Crystal	Symmetry	Case	Functional	Remark	Result	experiment
Ga2AlBSb4	R3m, rhombohedral	-	PET-OMat-S (machine-learned potential)	-	enthalpy of formation 0.11 eV atom⁻¹	-
Pb3STe2	I4/mmm, tetragonal	atomic ordering with I4mm symmetry	PET-OMat-S (machine-learned potential)	-	cell volume per atom 32.8 Å³/atom	-
Zr3Ag	Pm-3m, cubic	(001) biaxial strain, ε = -0.5%	PBE	-	N(E) within ~0.2 eV of EF 1.296 states/eV per atom; mean Fermi speed 2.870 10⁵ m/s	-
NaMnBi	P4/nmm, tetragonal	+1.5% (110) biaxial strain, out-of-plane dimension fixed	PBE	-	direction-averaged hole mass mh (harmonic mean) 0.242 m₀; largest single-site spin moment (m_max) 3.745 μB; strain energy 1.905 meV per atom; average in-plane normal stress (+ tensile, − compressive) 0.866 GPa	unstrained NaMnBi (P4/nmm): ordered moment = 4.5 μB (for Mn, give or take 0.1, at 16 K, by neutron diffraction)
Ta3Nb3Br16	Cm, monoclinic	(001) biaxial strain, ε = +0.5%	rev-vdW-DF2	-	strain energy 0.495 meV per atom; average in-plane normal stress (+ tensile, − compressive) 0.617 GPa	-
Cd2HgTe3	I-4m2, tetragonal	(001) biaxial strain, ε = -2.4%	PET-OMAD-S (machine-learned potential)	without LO-TO splitting	highest Γ-point phonon frequency 153 cm-1	-
CrFeAl12	Amm2	-	PBE	-	enthalpy of formation -0.15 eV atom⁻¹	-
HfZrCl8	P2, monoclinic	-	PBE+D3(BJ)	doubtful	me* 6.95 m₀	-